{"formula": "PbSnTi2O6", "sg": "P4/mmm", "xc": "revPBE", "cell volume per atom [Å³/atom]": 13}
{"formula": "h-BN", "sg": "P63/mmc", "xc": "GFN1-xTB (tight binding)", "cell volume per atom [Å³/atom]": 9, "lab value": "volume 9.04 Å³/atom (diffraction)"}
{"formula": "fluorite-type PtSn2", "sg": "Fm-3m", "xc": "DFT (PBE)", "cell volume per atom [Å³/atom]": 23, "lab value": "volume 22.19 Å³/atom (diffraction)"}
{"formula": "SnFe₄Ti₂C", "sg": "P4/mmm", "case": "-1.2% (100) biaxial strain", "xc": "DFT-LDA", "cell volume per atom [Å³/atom]": 11}
{"formula": "SnAuNa₂", "sg": "F-43m", "xc": "r2SCAN meta-GGA", "cell volume per atom [Å³/atom]": 21}
{"formula": "Sc2MgTl", "sg": "Fm-3m", "xc": "DFT (PBEsol)", "cell volume per atom [Å³/atom]": 22}
{"formula": "Nb6Co11B5", "sg": "C2/m", "xc": "DFT (PBE)", "cell volume per atom [Å³/atom]": 12}
{"formula": "orthorhombic iron disulfide", "xc": "DFT (PBE)", "cell volume per atom [Å³/atom]": 14, "lab value": "volume 13.61 Å³/atom (diffraction)"}
{"formula": "SbPO₅", "sg": "C2/c", "xc": "PET-OMAD-S (machine-learned potential)", "cell volume per atom [Å³/atom]": 13, "lab value": "volume 12.35 Å³/atom (diffraction)"}
{"formula": "InAlN2", "sg": "P3m1", "case": "+1% biaxial strain in the (10-10) plane", "xc": "PET-MAD-S 1.6 (machine-learned potential)", "cell volume per atom [Å³/atom]": 13}
{"formula": "Ni₃Co₂Si₁₀", "sg": "Immm", "case": "-1.5% uniaxial deformation along [100]", "xc": "SevenNet-l3i5 (machine-learned potential)", "cell volume per atom [Å³/atom]": 13}
{"formula": "GeSnO4", "sg": "Cmmm", "xc": "rigid-ion Morse (force field)", "cell volume per atom [Å³/atom]": 11}